First-principles data

Experimentally, Ag2SeO4 (Fddd) has a volume of 14.60 Å³/atom (diffraction). We ran DFT (PBEsol) on Ag2SeO4 in Fd-3m and found that its cell volume per atom is 13.3 Å^3/atom. In the lab, HfSi2 (Cmcm) shows a volume of 16.23 Å³/atom (diffraction). When C49 HfSi₂ is calculated with DFT (PBE), the cell volume per atom is 16.4 Å^3/atom. We ran r2SCAN meta-GGA on Cu₂Al₄Te₇ in C2 and found that its cell volume per atom is 29.3 Å^3/atom. When ScIrGa₃ in Pm-3m is calculated with r2SCAN meta-GGA, the cell volume per atom is 16.1 Å^3/atom. We ran r2SCAN meta-GGA on Ni4Ga5Sn in P3m1 and found that its cell volume per atom is 14.3 Å^3/atom. When Mg2PoSe in I-42d is calculated with r2SCAN+rVV10, the cell volume per atom is 30.8 Å^3/atom. When La₅InN₄ in Cmmm is calculated with DFT (PBE), the cell volume per atom is 21.7 Å^3/atom. In the lab, Cu2MnIn (Fm-3m) shows a volume of 14.80 Å³/atom (diffraction). We ran r2SCAN meta-GGA on Cu₂MnIn in Fm-3m and found that its cell volume per atom is 14.7 Å^3/atom.